| Compound | Symmetry | System | Method | Remark | Result | experiment |
|---|---|---|---|---|---|---|
| ZrTa3WC5 | Cm | +0.75% biaxial strain in the (010) plane | GGA-PBEsol | - | lattice parameter along the a axis 10.55 Å; unit cell dimension b 3.136 Å; c 7.795 Å; crystal density 13.00 g/cm³; mean nearest-neighbour (NN) spacing 2.204 Å; minimum first-shell coordination distance d_min of C 2.179 Å | - |
| LuNi2Si2 | I4/mmm, No. 139 | (001)-plane biaxial strain: -3% | r²SCAN | - | V/N 14 Å3/atom | - |
| CuAu-ordered Ga0.5Al0.5As | P-4m2, No. 115 | (001)-plane biaxial strain: -1.5% | GFN1-xTB (tight binding) | - | V/N 22 Å3/atom | - |
| InAlC | F-43m, No. 216 | - | GGA-PBEsol | - | crystal density 5.282 g/cm³; mean nearest-neighbour (NN) spacing 2.504 Å; lattice parameter along the a axis 5.783 Å; average In-site bond length (4 nearest neighbors) 2.504 Å | - |
| SrGaAlTe4 | I222, No. 23 | - | GGA-PBE | - | hole conductivity effective mass (directional harmonic mean) 0.292 m_e | - |
| bcc Fe | - | - | r²SCAN | - | electronic density of states near the Fermi level (within about 0.2 eV) 0.737 states/eV per atom; mean Fermi velocity ⟨v_F⟩ 4.467 10⁵ m/s; degree of spin polarisation around E_F -66.53 %; maximum local spin moment 2.778 μ_B | ordered moment = 2.22 μB (bcc, for Fe, polarised neutron diffraction) |
| Ta5N6 | P63/mcm, No. 193 | uniaxial ε_[11-20] = +1%, ε_⊥ = 0 | GGA-PBE | - | mean nearest-neighbour (NN) spacing 2.158 Å; minimum first-shell coordination distance d_min of N 2.142 Å; d_max from N to its first coordination shell 2.214 Å | - |
| Fe3Co3Zn2C2 | P4mm | - | SevenNet-l3i5 (machine-learned potential) | - | Voigt–Reuss–Hill shear modulus 52.38 GPa; isotropic Young's modulus in the Voigt–Reuss–Hill (VRH) scheme 143.9 GPa; stiffness matrix element C11 284.5 GPa; stiffness matrix element C12 123.9 GPa; stiffness matrix element C13 139.5 GPa; stiffness matrix element C33 352.5 GPa | - |
| PbSiC2 | P3m1, No. 156 | - | GGA-PBE | - | formation energy 0.8 eV per atom | - |
| α-Li3N | - | under uniaxial strain of +1% in the [0001] direction | HSE06@PBE | - | calculated E_g^dir 2.233 eV | - |
| rock-salt ScN | - | -3% (001) biaxial strain, out-of-plane dimension fixed | GGA-PBE | - | electronic density of states near the Fermi level (within about 0.2 eV) 0.031 states/eV per atom; ΔE vs. the undeformed cell 35.95 meV/atom; mean biaxial stress (tension positive) -17.93 GPa | - |
| NaCuSnN2 | P-4m2, No. 115 | - | GGA-PBEsol | doubtful | lowest Γ-point phonon frequency excluding acoustic modes (imaginary reported as negative) -63.30 1/cm | - |
| HfV2O6 | C222, No. 21 | FM | GGA-PBE | - | lattice parameter along the a axis 5.646 Å; unit cell dimension b 10.29 Å; c 6.414 Å; crystal density 3.355 g/cm³; mean nearest-neighbour (NN) spacing 1.800 Å | - |
| EuAgAs | P63/mmc, No. 194 | - | GGA-PBE | doubtful | electronic density of states near the Fermi level (within about 0.2 eV) 0.608 states/eV per atom; degree of spin polarisation around E_F 93.97 % | - |
| Cu3TeS3Cl | R3m, No. 160 | - | GGA-PBE | - | V/N 21 Å3/atom | volume = 20.34 Å³/atom (293 K, diffraction) |
| Y3Sc4N7 | R3m, No. 160 | - | PET-MAD-S 1.6 (machine-learned potential) | - | V/N 13 Å3/atom | - |